Calculated properties

alpha-NbO2 (I4_1/a), under an applied pressure of 1.5 GPa by r²SCAN => mean atomic volume 11.7 A^3/atom; vs measured: NbO2 (I41/a) at ambient pressure: volume = 11.72 Å³/atom (diffraction)
Cd3MnS3Se (P4/mmm) by vdW-DF2 (remark: not the ground state) => E_form -0.72 eV per atom
ScVTa2O8 (P2), biaxially strained by -3% in the (001) plane by r²SCAN => magnetic moment 0.17 Bohr magnetons per atom
Ta4Au (Fmmm), biaxially strained by +1.6% in the (001) plane by MACE-MPA-0 (machine-learned potential) => mean atomic volume 18.4 A^3/atom
WNi4 (I4/m) by PBEsol => D(E) averaged from about 0.2 eV below to about 0.2 eV above E_F 0.929 states/eV per atom, modulus of rigidity (Hill average) 109.2 GPa, VRH Young's modulus 288.0 GPa, elastic tensor component C11 375.9 GPa, elastic tensor component C12 195.5 GPa, elastic tensor component C13 223.3 GPa; vs measured: WNi4 (alloy, Fm-3m): Young's modulus = 253 GPa (film, nanoindentation)
C28H12F4N4O2S2 (P-1), under an applied pressure of 2 GPa by rVV10 => theoretical smallest valence-to-conduction band gap at the same k-point 0.299 eV
TiIrCuAl5 (P3m1), biaxially strained by +3% in the (0001) plane by r²SCAN => D(E) averaged from about 0.2 eV below to about 0.2 eV above E_F 0.519 states/eV per atom, energy difference ΔE with respect to the unstrained lattice 16.77 meV/atom, direction-averaged in-plane stress σ_ip (positive for tension) 5.580 GPa
InPbGaF6 (P312), on the lattice of InCdGaF6 by PBEsol => lowest photon energy hν with α ≥ 10 μm⁻¹ 3.206 eV, R at 589 nm 11.07 %, refractive index at 589 nm 1.998, 589 nm extinction coefficient 0.000, refractive index at 193 nm 1.605, 193 nm extinction coefficient 0.592
CdZrF6 (P-31c), -1.5% biaxial strain in the (0001) plane, other dimensions held by TM => theoretical bandgap energy 5.94 eV
MnMoFe2As4 (Pm) by r²SCAN => E_form -0.20 eV per atom
Gd2Pd6In (P-3m1), -0.75% [0001] uniaxial strain by HSE06 (remark: doubtful) => D(E) averaged from about 0.2 eV below to about 0.2 eV above E_F 0.278 states/eV per atom
Cu2Al5 (I4/mmm) by r²SCAN => cell length a 2.787 Å, lattice parameter c 26.03 Å, density ρ 4.305 g/cc, mean NN distance 2.646 Å, min. Cu–1NN distance 2.539 Å, maximum first-shell bond length around copper 2.787 Å
BaIrRh2In4 (R-3m), biaxially strained by +4.5% in the (11-20) plane by r²SCAN => D(E) averaged from about 0.2 eV below to about 0.2 eV above E_F 0.554 states/eV per atom, energy difference ΔE with respect to the unstrained lattice 33.07 meV/atom, direction-averaged in-plane stress σ_ip (positive for tension) 4.621 GPa
BTe (Fmm2) by HSE06+D3 => theoretical smallest valence-to-conduction band gap at the same k-point 3.159 eV
C6H2Cl4 (P2_1/c) by HSE06+BSE => ground-state direct-exciton binding energy 1.572 eV, n at 589 nm including e–h interaction 1.992
Ba3Cr2O8 (R-3m) by PBEsol => magnetic moment 0.15 Bohr magnetons per atom